DFT results

Task: estimate the DFT-r2SCAN result for Sn4PbSe5S in #12.
Answer: density 6.078 g/cm³, average distance from each atom to its closest neighbor 2.846 angstrom, a-axis lattice constant 13.23 angstrom, length of lattice vector b 5.850 angstrom, length of lattice vector c 8.250 angstrom and ∠(a, c) of the conventional cell 108.4 °

Q: What does DFT-r2SCAN give for orthorhombic iron tetraboride?
A: The density is 4.633 g/cm³, the average distance from each atom to its closest neighbor is 1.753 angstrom, the a-axis lattice constant is 4.511 angstrom, the length of lattice vector b is 5.251 angstrom, the length of lattice vector c is 2.999 angstrom and the mean nearest-neighbour (NN) distance of iron for a coordination number of 12 is 2.133 angstrom.
As measured, it has a = 4.579, b = 5.298, c = 2.999 Å (orthorhombic Pnnm, single crystal X-ray diffraction, on the paper's own axes).

Task: estimate the DFT-r2SCAN result for Ca3MgS2O2 in #65.
Answer: density 2.765 g/cm³, average distance from each atom to its closest neighbor 2.454 angstrom, a-axis lattice constant 7.602 angstrom, length of lattice vector b 10.01 angstrom, length of lattice vector c 3.799 angstrom and mean nearest-neighbour (NN) distance of oxygen for a coordination number of 6 2.627 angstrom

Q: What does HSE06+D3 give for CaMgP2Te5Se in #1?
A: The density is 4.507 g/cm³, the average distance from each atom to its closest neighbor is 2.461 angstrom, the a-axis lattice constant is 6.981 angstrom, the length of lattice vector b is 7.025 angstrom, the length of lattice vector c is 8.256 angstrom and the mean nearest-neighbour distance of Se is 2.206 angstrom.

Task: estimate the DFT-HSE06 result for Cs2PdH4 in I4/mmm.
Answer: density 3.530 g/cm³, average distance from each atom to its closest neighbor 2.088 angstrom, a-axis lattice constant 6.429 angstrom, length of lattice vector c 8.564 angstrom and mean nearest-neighbour (NN) distance of cesium for a coordination number of 8 3.184 angstrom

Task: estimate the DFT-r2SCAN result for Zr4FeCo3 in #139.
Answer: density 7.550 g/cm³, average distance from each atom to its closest neighbor 2.769 angstrom and mean nearest-neighbour (NN) distance of zirconium for a coordination number of 8 2.774 angstrom

Q: What does DFT-r2SCAN give for AuCu5AgIn2 in #8?
A: The density is 10.54 g/cm³, the average distance from each atom to its closest neighbor is 2.655 angstrom, the a-axis lattice constant is 8.410 angstrom, the length of lattice vector b is 3.995 angstrom, the length of lattice vector c is 8.246 angstrom and the ∠(a, c) of the conventional cell is 104.2 °.

Task: estimate the DFT-r2SCAN result for Mg4Zn2CoNiF16 in #2.
Answer: density 4.055 g/cm³, average distance from each atom to its closest neighbor 1.983 angstrom, a-axis lattice constant 6.165 angstrom, length of lattice vector b 7.255 angstrom, length of lattice vector c 7.257 angstrom and mean nearest-neighbour (NN) distance of cobalt for a coordination number of 6 2.033 angstrom

Q: What does DFT-r2SCAN give for In3WO3F3 in R3?
A: The density is 6.045 g/cm³, the average distance from each atom to its closest neighbor is 2.149 angstrom, the a-axis lattice constant is 6.602 angstrom, the length of lattice vector c is 13.83 angstrom and the mean nearest-neighbour (NN) distance of indium for a coordination number of 6 is 2.769 angstrom.

Task: estimate the DFT-r2SCAN result for NiSn4 in #68.
Answer: density 7.780 g/cm³, average distance from each atom to its closest neighbor 2.709 angstrom, a-axis lattice constant 6.274 angstrom, length of lattice vector b 11.56 angstrom, length of lattice vector c 6.280 angstrom and mean nearest-neighbour (NN) distance of nickel for a coordination number of 8 2.714 angstrom

Task: estimate the DFT-r2SCAN result for La2Mn4RhB4 in Fmmm.
Answer: density 7.209 g/cm³, average distance from each atom to its closest neighbor 2.254 angstrom, a-axis lattice constant 5.283 angstrom, length of lattice vector b 10.01 angstrom, length of lattice vector c 11.21 angstrom and mean nearest-neighbour (NN) distance of manganese for a coordination number of 4 2.099 angstrom

Task: estimate the DFT-r2SCAN result for Al8N2P4SbAs in #42.
Answer: density 3.174 g/cm³, average distance from each atom to its closest neighbor 2.248 angstrom, a-axis lattice constant 7.528 angstrom, length of lattice vector b 7.558 angstrom, length of lattice vector c 20.76 angstrom and mean nearest-neighbour (NN) distance of antimony for a coordination number of 4 2.544 angstrom

Q: What does DFT-PBEsol give for MnCuFe8Pd4Ni2 in #139?
A: The density is 9.596 g/cm³, the average distance from each atom to its closest neighbor is 2.504 angstrom, the a-axis lattice constant is 3.659 angstrom, the length of lattice vector c is 28.64 angstrom, the mean nearest-neighbour (NN) distance of manganese for a coordination number of 12 is 2.509 angstrom and the mean nearest-neighbour (NN) distance of copper for a coordination number of 12 is 2.509 angstrom.

Task: estimate the DFT-r2SCAN result for Ni4SnSiO8 in #216.
Answer: density 5.913 g/cm³, average distance from each atom to its closest neighbor 1.866 angstrom, a-axis lattice constant 8.303 angstrom, mean nearest-neighbour (NN) distance of silicon for a coordination number of 4 1.673 angstrom and mean nearest-neighbour (NN) distance of tin for a coordination number of 4 1.950 angstrom

Task: estimate the DFT-r2SCAN result for CdCu2O3 in #59.
Answer: density 6.704 g/cm³, average distance from each atom to its closest neighbor 1.946 angstrom, a-axis lattice constant 3.994 angstrom, length of lattice vector b 9.938 angstrom, length of lattice vector c 3.588 angstrom and mean nearest-neighbour (NN) distance of cadmium for a coordination number of 6 2.378 angstrom

Q: What does DFT-r2SCAN give for AuAl in Pnma?
A: The density is 10.79 g/cm³, the average distance from each atom to its closest neighbor is 2.588 angstrom and the mean nearest-neighbour (NN) distance of gold for a coordination number of 10 is 2.821 angstrom.
When AuAl (monoclinic B31, P21/m) is measured, the density is 10.7 g/cm³.